Crystal & Symmetry & Case & Functional & Remark & Result & measured \\
\hline
KNbO3 & Amm2 & Ir substituting for Nb, 1 in 6 & r²SCAN+D3(BJ)-ATM & - & calculated widest DOS gap near the Fermi level EF 0.867 eV; calculated E_LUMO − E_HOMO 0.337 eV & - \\
Al23O36Rh & Cm, monoclinic & - & DD-RSH-CAM & - & calculated widest DOS gap near the Fermi level EF 7.794 eV; calculated E_LUMO − E_HOMO 7.794 eV & - \\
nickel dioxide (NiO2) & - & Cl incorporated on the O sublattice in a sheet, 1-in-24 replacement & r2SCAN meta-GGA & doubtful: differences from other cells or methods may come from unequal k-meshes, smearings or other settings & calculated widest DOS gap near the Fermi level EF 1.194 eV; calculated E_LUMO − E_HOMO 0.000 eV & - \\
tellurium dioxide (TeO2) & C2/c, monoclinic & vanadium incorporated on the Te sublattice, 1-in-8 replacement & MN15 & - & calculated widest DOS gap near the Fermi level EF 4.972 eV; calculated E_LUMO − E_HOMO 4.972 eV; total spin moment ms of the cell 1 μB; maximum atom-resolved spin moment 0.986 μB & undoped TeO2 (amorphous): optical gap 3.44 eV \\
In4Al3P6As & R3m & neutral P-on-In antisite (site 2 of 4), 42-atom cell & GGA-PBEsol & - & calculated widest DOS gap near the Fermi level EF 0.262 eV; calculated E_LUMO − E_HOMO 0.262 eV & - \\
ordered In0.4Al0.6N & I-4m2, tetragonal & - & HSE06 hybrid DFT & - & calculated widest DOS gap near the Fermi level EF 2.625 eV; calculated E_LUMO − E_HOMO 2.625 eV & - \\
Cs3H2Br & P-3m1 & neutral H vacancy, 24-atom cell & HSE06 hybrid DFT & - & calculated widest DOS gap near the Fermi level EF 2.582 eV; calculated E_LUMO − E_HOMO 0.862 eV; total spin moment ms of the cell 1 μB; maximum atom-resolved spin moment 0.017 μB & - \\
ordered Zr0.5Ti0.5NiGe & R3m, rhombohedral & Sc incorporated on the Zr sublattice, 1-in-4 replacement & EV93 & - & calculated widest DOS gap near the Fermi level EF 0.658 eV; calculated E_LUMO − E_HOMO 0.000 eV & - \\
spinel ZnGa2O4 & Fd-3m & Nb substituting for Zn, 1 in 4 & DD-RSH-CAM & doubtful: the moment doesn't fit the electron count, so bands are partly filled on this k-mesh & calculated widest DOS gap near the Fermi level EF 3.301 eV; calculated E_LUMO − E_HOMO 0.000 eV; total spin moment ms of the cell 2.25 μB; maximum atom-resolved spin moment 1.658 μB & - \\
MgIn2Se4 & P-42m & neutral In-on-Mg antisite, 28-atom cell & HSE06 hybrid DFT & - & calculated widest DOS gap near the Fermi level EF 1.868 eV; calculated E_LUMO − E_HOMO 0.000 eV & - \\
Sn3S5Se & - & P substituting for S (site 2 of 2) in a sheet, 1 in 20 & GGA-PBEsol & - & calculated widest DOS gap near the Fermi level EF 0.998 eV; calculated E_LUMO − E_HOMO 0.000 eV & - \\
ordered SnS1.2Se0.8 & P-3m1, trigonal & neutral S-site vacancy (site 2 of 3), 45-atom simulation cell & HSE06+D3(BJ) & - & calculated widest DOS gap near the Fermi level EF 1.009 eV; calculated E_LUMO − E_HOMO 1.009 eV & undoped SnS1.2Se0.8 (alloy, P-3m1): band gap 1.71 eV (300 K, piezoreflectance) \\